- HgZnSeTe (space group R3m): DFT-PBEsol (remark: without LO-TO splitting) ω_max(Γ) 175 1/cm
- intermetallic AlCu3 (space group No. 47): SevenNet-l3i5 (machine-learned potential) cell volume per atom 12.4 Å³/atom
- MgCdSe2 (space group R3m): DFT-PBE calculated energy band gap 1.24 eV
- tetragonal PbTiO3: MACE-MPA-0 (machine-learned potential) (remark: doubtful: it relaxed to a cell whose proportions differ from the given one's by over 8%) cell volume per atom 14.4 Å³/atom [measured: volume = 12.66 Å³/atom (90 K, diffraction)]
- SiTiN2 (space group R-3m): PET-MAD-S 1.6 (machine-learned potential) elastic tensor component C44 214.4 GPa, Poisson's ratio (Voigt–Reuss–Hill average) 0.175, polycrystalline longitudinal sound velocity 10.38 km/s, transverse wave speed cT in a polycrystalline solid 6.517 km/s, θD^el 1044 K
- fluorite-type LaH2 (space group Fm-3m): DFT-r2SCAN e-ph coupling constant 0.260, electron mean free path λ (300 K) 8.108 nm
- TiCuAl2 (space group P3m1): PW91 (remark: doubtful) Fermi velocity averaged over the Fermi surface 2.654 10⁵ m/s
- fluorite-type AuGa2: DFT-PBEsol room-temperature resistivity 9.6 μΩ·cm [measured: resistivity = 13 μΩ cm (295 K, quoted from Jan et al.)]
- ordered YSc0.5In0.5N2 (space group No. 166): DFT-PBEsol θD^el 584.8 K
- Al2AsP (space group P3m1): DFT-PBEsol (remark: without LO-TO splitting) ω_max(Γ) 412 1/cm
- CdPbSe2 (cadmium lead selenide) (space group No. 115): DFT-PBEsol (remark: doubtful) mean electronic dielectric constant ε∞ 8.110, directionally averaged long-wavelength refractive index 2.848
- intermetallic HfPd2 (space group No. 139): DFT (LDA) ΔHf -0.86 eV atom⁻¹